Computed values

r²SCAN predicts that the (112) facet of BaMg<sub>4</sub>Si<sub>3</sub> (P4/mmm, no. 123) has a γ<sub>surf</sub> of 0.88 J/m^2.
r2SCAN+D4 predicts that the (001) facet of Hf<sub>2</sub>Bi (I4/mmm, no. 139) has an E<sub>vac</sub> − E<sub>F</sub> of 3.41 eV.
r2SCAN+rVV10 gives Sb2O5 (C2/c) a magnetic moment per atom of 0.00 μ_B/atom.
In experiments on SrAl2O4 (P21), the formation enthalpy is -2338.9 kJ/mol, or -3.463 eV/atom (298 K). r²SCAN predicts that SrAl<sub>2</sub>O<sub>4</sub> (P2<sub>1</sub>, no. 4) has an enthalpy of formation of -3.32 eV/atom.
r2SCAN+U+rVV10 predicts that AgCoF6 (P-1) has a mass density of 4.65 g cm⁻³.
r2SCAN+rVV10 predicts that InGeTe<sub>3</sub> (P-31m, no. 162) has a cell volume per atom of 31.9 A^3/atom.
a test of r2SCAN+U's magnetic order (no splitting calculated) gives TiV<sub>3</sub>O<sub>9</sub> (Cc, no. 9) (remark: not an altermagnet) a HSE06 mean altermagnetic band splitting of 0.000 eV.
HSE06 predicts that CoTeO<sub>4</sub> (P2<sub>1</sub>/c, no. 14) has a magnetic moment per atom of 0.00 μ_B/atom.
LDA predicts that the (30-31) facet of Mg<sub>3</sub>In (P6<sub>3</sub>/mmc, no. 194) has a γ<sub>surf</sub> of 0.72 J/m^2.
r2SCAN+rVV10 predicts that ScSb<sub>3</sub>Te<sub>6</sub> (P2<sub>1</sub>/m, no. 11) has a calculated band gap E<sub>g</sub> of 0.31 eV.
r²SCAN gives the (100) facet of Sr<sub>2</sub>Ru<sub>3</sub>O<sub>8</sub> (C2/m, no. 12) a γ<sub>surf</sub> of 0.90 J/m^2.
RPBE against the same mixture relaxed again predicts that ZrSi<sub>2</sub>O<sub>6</sub> (C2/c, no. 15) (compare: mixture) has an energy above the competing-phase mixture (RPBE) of 13 meV per atom.
r²SCAN predicts that Dy<sub>4</sub>MgCo (F-43m, no. 216) has a cell volume per atom of 25.5 A^3/atom.
r²SCAN predicts that Ca2SbF (Pmmn) has a bulk modulus of 47 GPa.
AFQMC on cohesion (against r2SCAN+rVV10) gives Sn<sub>2</sub>SeS (Pmc2<sub>1</sub>, no. 26) an AFQMC correction to the cohesive energy of -0.04 eV/atom.
When Cr2SiO4 (Fddd) is measured, the volume is 10.89 Å³/atom (diffraction). r2SCAN+U predicts that Cr<sub>2</sub>SiO<sub>4</sub> (Fddd, no. 70) has a cell volume per atom of 11.0 A^3/atom.